Calculated properties

1. corundum-type In2S3: DFT-LDA computed direct band gap 0.751 eV [experiment: In2S3 (β, I41/amd): smallest direct gap = 2.0 eV (300 K, optical)]
2. RbNaMg2P2 (rubidium sodium magnesium phosphide) (#99): DFT (r2SCAN) computed direct band gap 1.764 eV
3. Ba4AsSe2I (#10): hybrid DFT (HSE06) computed direct band gap 0.994 eV
4. wurtzite GaP (#186), (11-20)-plane biaxial strain: +1.5%, cell clamped out of plane: hybrid DFT (HSE06) computed direct band gap 2.128 eV [experiment: GaP (P63mc): band gap = 2.19 eV (nanostructure, film, 10 K, photoluminescence excitation)]
5. KBiSSe (R3m): evGW@r2SCAN computed direct band gap 2.675 eV
6. ZnHg3TeSe3 (#8): hybrid DFT (HSE06) computed direct band gap 0.361 eV
7. Ba2GaO3Cl (#129), at the lattice parameters of Ba2ScO3Cl: evGW0@r2SCAN computed direct band gap 3.496 eV
8. YAlN2 (yttrium aluminum nitride) (#156), uniaxial strain ∥ [1-100]: -1.5%: hybrid DFT (HSE06) computed direct band gap 3.684 eV
9. CaCu2SiO4 (#121): hybrid DFT (HSE06) (remark: doubtful: it relaxed to a cell whose proportions differ from the given one's by over 8%) computed direct band gap 2.154 eV
10. CaZn2SeO6 (#146): hybrid DFT (HSE06) computed direct band gap 3.711 eV
11. MgAg2GeO4 (#82): hybrid DFT (HSE06) computed direct band gap 2.192 eV
12. orthorhombic FeS2, pressurized to 4 GPa: hybrid DFT (HSE06) computed direct band gap 2.778 eV